DFT results

Compound & Space group & Theory & Volume [Å³ per atom] & experiment \\
\hline
MgSn$_{2}$O$_{5}$ & Cmcm & r2SCAN+rVV10 & 12.9 & - \\
AcPd$_{2}$ & I4/mmm & r²SCAN & 23.0 & - \\
alpha-MnAs & P63/mmc & GGA-PBE & 15.9 & MnAs (Pnma): volume = 16.73 Å³/atom (diffraction) \\
inverse perovskite La$_{3}$InO & - & r2SCAN+rVV10 & 25.9 & - \\
SmRh$_{2}$B$_{2}$C & P4/mmm & r²SCAN & 12.6 & - \\
HfMoRu$_{2}$P$_{2}$ & P2$_{1}$/m & GGA-PBEsol & 14.0 & - \\
YNiSi & Pnma & GGA-PBE & 17.1 & - \\
gamma-GeSe & P6$_{3}$mc & r2SCAN+D4 & 23.9 & GeSe (Pnma): volume = 22.57 Å³/atom (diffraction) \\
Heusler Rh$_{2}$CuSn & - & GGA-PBE & 15.0 & volume = 14.51 Å³/atom (diffraction) \\
BaRh & Pm$\bar{3}$m & GGA-PBE & 26.5 & - \\
Zn$_{2}$In$_{2}$S$_{5}$ & R3m & r2SCAN+rVV10 & 21.6 & volume = 22.00 Å³/atom (diffraction) \\
ScTaN$_{2}$ & P6$_{3}$/mmc & r²SCAN & 10.7 & - \\
PbZn$_{26}$OS$_{26}$ & P1 & r²SCAN & 19.6 & - \\
SrAgBi & P4/nmm & r2SCAN+rVV10 & 29.3 & SrAgBi (P63/mmc): volume = 29.10 Å³/atom (diffraction) \\
Ba$_{2}$P$_{2}$O$_{7}$ & C2/c & r²SCAN & 15.3 & Ba2P2O7 (Pnma): volume = 16.36 Å³/atom (296 K, diffraction) \\
RbLiO & P4/nmm & HSE06+D3 & 13.8 & RbLiO (Pnma): volume = 17.11 Å³/atom (diffraction) \\